Calculated properties

SevenNet-0 (machine-learned potential) gives CuNiAl$_{3}$ intermetallic (P3m1) a Hill-averaged shear modulus G$_{H}$ of 34.41 GPa, a VRH Young's modulus of 94.66 GPa, an elastic modulus C$_{11}$ of 171.4 GPa, an elastic modulus C$_{12}$ of 108.3 GPa, an elastic modulus C$_{13}$ of 91.96 GPa and an elastic modulus C$_{33}$ of 215.6 GPa.

DFT-LDA predicts that Zr$_{2}$Ni$_{2}$Ge$_{3}$Si (Pm) ([100], [010] shear strain component = +3.6%) has a near-Fermi-level density of states (DOS, window half-width ≈ 0.2 eV) of 0.317 states/eV per atom, a total energy per atom referenced to zero strain of 2.791 meV atom⁻¹ and a shearing stress of 1.665 GPa.

When BPO4 (I-4) is measured, the volume is 10.38 Å³/atom (diffraction). PBE+D3(BJ) gives cristobalite-type BPO$_{4}$ a cell volume per atom of 10.6 Å^3/atom.

GGA-PBEsol predicts that LiNO3 (R-3c) (ε = +1% along [11-20], all other strain components zero) has a calculated E$_{g}$^dir of 3.377 eV.